Computed values

crystal, symmetry, system, theory, remark, bulk modulus [GPa], measured
hexagonal Ti5Si3, -, -, BLYP, -, 124, "bulk modulus = 140 GPa (single crystal, Hill average of elastic constants measured by resonance)"
tetragonal WSi2, -, -, B3LYP, -, 212, bulk modulus = 222 GPa
gamma-CuI, -, -, "PET-OMAD, Reuss's bound at 300 K, on a structure that the potential relaxed and DFT didn't", -, 46, bulk modulus = 35.5 GPa
KTaO3, Pm-3m, -, DFT (PBE), -, 188, "bulk modulus = 235 GPa (cubic perovskite, adiabatic)"
Al, Fm-3m, -, B3LYP, -, 68, bulk modulus = 70 GPa (typical value)
zinc-blende CdTe, F-43m, -, HSE06+D3, -, 46, "bulk modulus = 42 GPa (cubic ZnS type, mean cation polyhedral modulus, equals crystal's by symmetry)"
rock-salt NbN, -, -, r2SCAN+rVV10, -, 332, "bulk modulus = 292 GPa (single crystal, from measured single-crystal elastic constants)"
BaZnF4, "Cmc21, #36", -, r2SCAN+D4, -, 62, -
α-PbAlO(BO3), -, -, "HSE06+D3, Reuss's bound, as under hydrostatic pressure", -, 86, -
Bi2MnTe4, "R-3m, #166", -, r2SCAN0, -, 24, -
ErVO4, I41/amd, -, "PBEsol, Reuss's bound at 300 K, on the crystal relaxed again in that", -, 141, "bulk modulus = 134 GPa (single crystal, single-crystal XRD in helium)"
MgCr2O4, Cmcm, -, r2SCAN+U, -, 202, "bulk modulus = 185.4 GPa (with its pressure derivative fixed at 4, by x-ray diffraction under pressure)"
otavite (CdCO3), R-3c, -, "r2SCAN0, Reuss's bound, as under hydrostatic pressure", -, 105, "bulk modulus = 98 GPa (powder, 295 K, X-ray P-V data to 7.3 GPa)"
EuO, "Fm-3m, #225", -, LAK, -, 113, bulk modulus = 110 GPa (298 K)
antifluorite Be2C, -, -, vdW-DF2, -, 194, -
Ca2MgSi2O7, P-421m, -, SCAN, -, 98, "bulk modulus = 93.5 GPa (powder, synchrotron X-ray diffraction)"
cubic CdF2, -, -, DFT (PBEsol), -, 109, "bulk modulus = 100.53 GPa (fluorite, 295 K, isothermal, ultrasonic pulse)"
MnV2O4, Fd-3m, -, optB88-vdW, -, 176, -
Mo, Im-3m, -, r2SCAN0, -, 300, "bulk modulus = 272 GPa (body-centred cubic, XRD in diamond-anvil cell)"
rock-salt CaO, "Fm-3m, #225", -, revPBE, -, 97, "bulk modulus = 112.5 GPa (rock salt, 298 K, adiabatic, from single-crystal elastic constants, ultrasonic pulse)"
CoF2, "P42/mnm, #136", -, PBE+D3, D3 may have made this false, 107, bulk modulus = 102 GPa
gray As, -, -, revPBE+D3, -, 64, bulk modulus = 59 GPa
C, "Fd-3m, #227", -, B3LYP, -, 444, "bulk modulus = 442 GPa (cubic, 298 K)"
wurtzite AlN, P63mc, on the r2SCAN structure, RPA, -, 206, bulk modulus = 207.9 GPa (hexagonal)
matlockite-type BaClF, P4/nmm, -, SCAN, -, 50, "bulk modulus = 45 GPa (powder, high-pressure X-ray diffraction)"
Fe2P, "P-62m, #189", -, PBE0, -, 114, bulk modulus = 165 GPa (powder)
α-CaF2, -, -, revPBE+D3, -, 76, bulk modulus = 86.4 GPa (fluorite)
orthorhombic Bi2S3, -, -, r2SCAN+D4, -, 34, bulk modulus = 36.6 GPa (pressure-volume equation of state)
CsH2PO4, "P21/m, #11", -, "vdW-DF-cx, Reuss's bound, as under hydrostatic pressure", -, 22, -
Mn3Sn, "P63/mmc, #194", -, SCAN, -, 45, "bulk modulus = 64.5 GPa (hexagonal kagome, antiferromagnetic, single crystal, 300 K, resonant ultrasound spectroscopy)"
CoP3 skutterudite, -, -, MS2, -, 151, bulk modulus = 152 GPa (skutterudite)
Sr(NO3)2, "Pa-3, #205", -, vdW-DF2, -, 34, "bulk modulus = 33.66 GPa (293 K, from ultrasonic elastic constants)"